Compound	Symmetry	System	Functional	Remark	Result	lab value
AlCuMn2	Pmmm	-	GGA-PBEsol	-	lattice parameter along the a axis 2.677 Å; unit-cell parameter b 3.556 Å; cell length c 5.213 Å; ρ 6.708 g/cm^3; mean nearest-neighbour distance 2.566 Å; shortest interatomic distance 2.553 Å	-
CrGeTe2(001) surface	Pnnm	4.1 Å thick layer	GGA-PBE	-	work function 4.27 eV	-
Al2SeS	R3m	isolated sheet, 1 layer thick	r2SCAN+D4	-	VBM depth below vacuum 6.31 eV	-
Hf2ZrSe6	C2/m	sheet, 3 layers	PBE+D3(BJ)	-	energy of cleavage 0.47 J/m²	-
tungstenite (WS2)	P63/mmc	isolated sheet, 1 layer thick	HSE06@PBE	-	VBM depth below vacuum 5.89 eV	WS2 (R3m): ionisation energy = 5.74 eV (film, 1 layer)
Bi4O4Cl3Br	Amm2	neutral Bi interstitial, 24-atom cell	GGA-PBE	-	max. displacement of host atoms 1.603 Å	-
Ga2SeS	P-3m1	sheet, 1 layer	PBE+D3(BJ)	-	mean nearest-neighbour distance 2.411 Å; thickness d from the bottommost to the topmost atom 4.726 Å; lattice parameter along the a axis 3.680 Å	-
BeCl2	P-3m1	isolated sheet, 1 layer thick	r2SCAN+D3(BJ)	-	energy of cleavage 0.23 J/m²	-
Al7Ni	I4/mmm	Ga_Al (next to 12 Al), doped with 14.3% gallium	GGA-PBE	-	density of states within about 0.4 eV of the Fermi energy 0.348 states/eV per atom	-
Mn2PdAgAs2(001) surface	P-4m2	6.5 Å thick layer	PET-OMat-S (machine-learned potential)	not the ground state	E_surf 0.54 J/m²	-
3R-GaSe	-	-	LDA	-	me* 0.10 m₀	GaSe (phase not stated): electron mass = 0.3 m_e (along c, direct-gap conduction band minimum)
baddeleyite-type TiO2(100) surface	-	4.7 Å thick layer	HSEsol	-	computed lowest direct band-gap energy E_dir 4.021 eV	bulk TiO2 (anatase, I41/amd): smallest direct gap = 3.98 eV (experiment quoted from earlier work)
pyrite-type ZnSe2(110) surface	-	4.5 Å thick layer	GGA-PBE	-	VBM depth below vacuum 5.33 eV	-
Ga4PAsSb2(010) surface	Cm	8.3 Å thick layer	HSE06@PBE	-	computed lowest direct band-gap energy E_dir 1.838 eV	-
YSc3InN5	Imm2	-	MACE-MPA-0 (machine-learned potential)	-	formation energy -1.42 eV atom⁻¹	-
Si	-	neutral Cu_i, 32-site supercell	GGA-PBEsol	doubtful	cell spin magnetic moment 0.173 μB; maximum local spin moment 0.012 μB	-